Computed values

- intermetallic TiNbCo$_{2}$Cu$_{2}$ (space group #164): rev-vdW-DF2 electronic DOS in a window of about ±0.4 eV centered on the Fermi energy 0.974 states/eV per atom
- tantalum niobium nitride TaNbN$_{2}$ (space group #25), periodic 2/2 multilayer: r2SCAN electronic DOS in a window of about ±0.4 eV centered on the Fermi energy 0.122 states/eV per atom
- Al$_{6}$BiSbTe$_{4}$ (space group #129), periodic 2/2 multilayer: BEEF-vdW electronic DOS in a window of about ±0.4 eV centered on the Fermi energy 0.355 states/eV per atom
- intermetallic Nb$_{3}$V$_{3}$Ru$_{2}$ (space group #12), periodic 2/2 multilayer: OFR2 electronic DOS in a window of about ±0.4 eV centered on the Fermi energy 0.718 states/eV per atom
- Pd2Pt2SiGe (space group P3m1), 2 + 2 superlattice: PBEsol electronic DOS in a window of about ±0.4 eV centered on the Fermi energy 0.319 states/eV per atom
- intermetallic HfZr$_{2}$Pt$_{3}$ (space group #71): r2SCAN electronic DOS in a window of about ±0.4 eV centered on the Fermi energy 0.574 states/eV per atom
- intermetallic TaIr$_{2}$Co (space group #40): r2SCAN electronic DOS in a window of about ±0.4 eV centered on the Fermi energy 0.578 states/eV per atom
- copper nickel indium antimonide Cu$_{2}$Ni$_{2}$InSb (space group #44), periodic 1/1 multilayer: WC electronic DOS in a window of about ±0.4 eV centered on the Fermi energy 0.651 states/eV per atom
- YNiPtB2C (space group Cmme), 1 + 1 superlattice: LDA electronic DOS in a window of about ±0.4 eV centered on the Fermi energy 0.379 states/eV per atom
- cobalt nickel silicide CoNiSi$_{2}$ (space group #11), periodic 4/4 multilayer: HSE06 electronic DOS in a window of about ±0.4 eV centered on the Fermi energy 0.151 states/eV per atom, spin polarisation of the electronic states near the Fermi level -16.64 %, maximum local spin moment 0.812 Bohr magnetons
- intermetallic NbMo$_{2}$Al (space group #123): HSE06 electronic DOS in a window of about ±0.4 eV centered on the Fermi energy 0.666 states/eV per atom, G$_{Hill}$ 71.49 GPa, Young's modulus (Voigt–Reuss–Hill average) 192.8 GPa, C$_{11}$ 314.1 GPa, C$_{12}$ 143.8 GPa, C$_{13}$ 185.9 GPa
- intermetallic ZrGaSn$_{2}$ (space group #139): PBEsol electronic DOS in a window of about ±0.4 eV centered on the Fermi energy 0.631 states/eV per atom
- SrHgBi (space group P63mc): optB88-vdW electronic DOS in a window of about ±0.4 eV centered on the Fermi energy 0.477 states/eV per atom
- intermetallic Nb$_{2}$Ni$_{3}$ (space group #129): r2SCAN electronic DOS in a window of about ±0.4 eV centered on the Fermi energy 0.608 states/eV per atom
- KRbTiCl5 (space group Pmm2), 2 + 2 superlattice: r2SCAN electronic DOS in a window of about ±0.4 eV centered on the Fermi energy 0.264 states/eV per atom, spin polarisation of the electronic states near the Fermi level 99.99 %, maximum local spin moment 0.874 Bohr magnetons
- CuAsSe (space group #62): PBEsol electronic DOS in a window of about ±0.4 eV centered on the Fermi energy 0.160 states/eV per atom
- tin telluride Sn$_{3}$Te (space group #123): PBEsol (remark: doubtful) electronic DOS in a window of about ±0.4 eV centered on the Fermi energy 0.476 states/eV per atom
- intermetallic Zr$_{3}$Ta$_{3}$Ir$_{2}$ (space group #155): LDA (VWN) electronic DOS in a window of about ±0.4 eV centered on the Fermi energy 0.832 states/eV per atom
- W2Pt2AlCu (space group P4mm), 1 + 1 superlattice: LDA electronic DOS in a window of about ±0.4 eV centered on the Fermi energy 0.577 states/eV per atom
- Cu$_{4}$Ge$_{2}$Se$_{3}$S$_{3}$ (space group #25), periodic 1/1 multilayer: r2SCAN electronic DOS in a window of about ±0.4 eV centered on the Fermi energy 0.154 states/eV per atom
- ZrCu2Ag3 (space group Imm2): MS-PBEl electronic DOS in a window of about ±0.4 eV centered on the Fermi energy 0.481 states/eV per atom
- intermetallic Hf$_{3}$Zr$_{3}$PtPd (space group #148), periodic 2/2 multilayer: PBEsol electronic DOS in a window of about ±0.4 eV centered on the Fermi energy 1.050 states/eV per atom
- hafnium titanium oxide HfTiO (space group #13), periodic 2/2 multilayer: TPSS electronic DOS in a window of about ±0.4 eV centered on the Fermi energy 0.351 states/eV per atom
- cobalt ruthenium aluminum germanide Co$_{3}$Ru$_{3}$Al$_{5}$Ge (space group #35), periodic 1/1 multilayer: r2SCAN electronic DOS in a window of about ±0.4 eV centered on the Fermi energy 0.441 states/eV per atom
- cerium copper silicide CeCuSi (space group #194): optB88-vdW electronic DOS in a window of about ±0.4 eV centered on the Fermi energy 2.571 states/eV per atom, spin polarisation of the electronic states near the Fermi level 54.29 %, maximum local spin moment 0.696 Bohr magnetons [experiment: ordered moment 1.25 μB (polycrystal, for Ce, 2.5 K, neutron powder diffraction)]
- tantalum manganese boride TaMn$_{2}$B (space group #63): LDA electronic DOS in a window of about ±0.4 eV centered on the Fermi energy 0.817 states/eV per atom
- intermetallic Sc$_{3}$Zr (space group #11): r2SCAN (remark: doubtful: the average over energy may be far from the value at the Fermi level itself, and can even change the other way) electronic DOS in a window of about ±0.4 eV centered on the Fermi energy 1.444 states/eV per atom
- iron nitride FeN$_{2}$ (space group #58): r2SCAN electronic DOS in a window of about ±0.4 eV centered on the Fermi energy 0.748 states/eV per atom
- WNbSe$_{2}$S$_{2}$ (space group #156), periodic 4/4 multilayer: rev-vdW-DF2 electronic DOS in a window of about ±0.4 eV centered on the Fermi energy 0.432 states/eV per atom
- intermetallic Ni$_{3}$Cd (space group #194): rev-vdW-DF2 electronic DOS in a window of about ±0.4 eV centered on the Fermi energy 1.317 states/eV per atom, spin polarisation of the electronic states near the Fermi level -38.67 %, maximum local spin moment 0.372 Bohr magnetons
- intermetallic Sc$_{4}$Hf$_{2}$TlIn (space group #123), periodic 2/2 multilayer: r2SCAN electronic DOS in a window of about ±0.4 eV centered on the Fermi energy 0.947 states/eV per atom
- intermetallic VMoNi$_{4}$ (space group #59), periodic 2/2 multilayer: HSE12s electronic DOS in a window of about ±0.4 eV centered on the Fermi energy 0.517 states/eV per atom